Calculated properties

CsRbH₂Cl₄ (I422, No. 97), at a pressure of 0.5 GPa
functional: GGA-PBEsol
hole effective mass (harmonic mean over directions): 1.246 m_e

Mg₆Ir₂Ag (P3̄m1, No. 164)
functional: DFT-LDA
N(E) within ~0.2 eV of E_F: 0.427 states/eV per atom

V₄Cr (R3̄m, No. 166), -3% uniaxial strain parallel to [0001]
functional: GGA-PBEsol
volume: 13 Å³ per atom

monoclinic BaBiO₃ (C2/m, No. 12), at a pressure of 3 GPa
functional: HISS
calculated E_g: 1.5 eV

Fe3Si (Fm-3m)
functional: optB86b-vdW
N(E) within ~0.2 eV of E_F: 0.887 states/eV per atom
average electron speed at the Fermi level: 2.178 10⁵ m/s
spin polarisation of the electronic states near the Fermi level: 5.77 %
arithmetic mean of the Voigt and Reuss shear moduli: 103.3 GPa
polycrystalline Young's modulus (Hill): 267.9 GPa
c11: 298.7 GPa
experiment: shear modulus 88 GPa (experimental value quoted from Rausch and Kayser), Young's modulus 200 GPa (polycrystal, 293 K, flexural resonance), C11 232 GPa (single crystal, 293 K, ultrasonic)

MoRu₅ (Cmmm, No. 65)
functional: SevenNet-0 (machine-learned potential)
volume: 14 Å³ per atom

Mg₂Y₆N (Fm3̄m, No. 225)
functional: PBEsol+D3(BJ)
N(E) within ~0.2 eV of E_F: 1.149 states/eV per atom

CsKCa₂Bi₂ (P4mm, No. 99)
functional: r2SCAN meta-GGA
remark: doubtful
hole effective mass (harmonic mean over directions): 2.651 m_e

Sr2CaNBi (P4/mmm)
functional: HSE06 hybrid DFT
m_e*: 0.12 m_e

Sc₂GeS₄ (Fd3̄m, No. 227), lattice fixed to that of Sc₂GeSe₄
functional: PBE0
calculated E_g: 2.7 eV

Hf2Te3SeCl4 (Cm)
functional: HSE06+D3
⟨d_NN⟩ (Se site, 3-fold coordination): 2.644 Å

Se (C2/m, No. 12), at a pressure of 8 GPa
functional: SCAN+rVV10
remark: doubtful: the k-mesh, or the interpolation on it, may be too coarse
enthalpy difference with respect to the R3̄m structure: -8.910 meV per atom

SrNiPdInSi (Pma2, No. 28)
functional: AM05
remark: doubtful: it includes the strain energy of another functional's geometry
formation energy from the elements: -0.6 eV atom⁻¹

Cs₂RbTl₃I₆ (C2/m, No. 12)
functional: PET-OMAD-S (machine-learned potential)
bulk modulus: 14 GPa

SiTe₃ (P4/mmm, No. 123)
functional: DFT-LDA
calculated E_g: 0.0 eV

SbSe₂ (C2/m, No. 12), (001)-plane biaxial strain: +2%
functional: HSE06+D3
volume: 28 Å³ per atom

Nb₃MoSe₂Te₆ (P3m1, No. 156), ε = -1.5% along [11̄00], all other strain components zero
functional: rev-vdW-DF2
calculated E_g: 0.0 eV

MgPbSSe (R3m, No. 160), +2.4% uniaxial strain parallel to [0001]
functional: GGA-PBEsol
softest optical mode frequency at q = 0 (negative if unstable): 71.83 cm-1

β-tetrathiafulvalene (C₆H₄S₄), at a pressure of 1 GPa
functional: HSE06+D3(BJ)
calculated direct band gap: 2.514 eV

CuAl₃As₂Te₂ (P4̄m2, No. 115)
functional: GGA-PBEsol
calculated E_g: 0.8 eV

NbTaCu₂Al₄ (C2, No. 5)
functional: MACE-MPA-0 (machine-learned potential)
bulk modulus: 151 GPa

La₂InGaC₂O₂ (P3m1, No. 156)
functional: GGA-PBEsol
bulk modulus: 125 GPa

Hg6TeS3Se2, sheet
functional: HSE06@PBE
remark: doubtful
ionization potential: 5.6 eV

ScSeO (P-1)
functional: WC
remark: doubtful: it includes the strain energy of another functional's geometry
formation energy from the elements: -2.3 eV atom⁻¹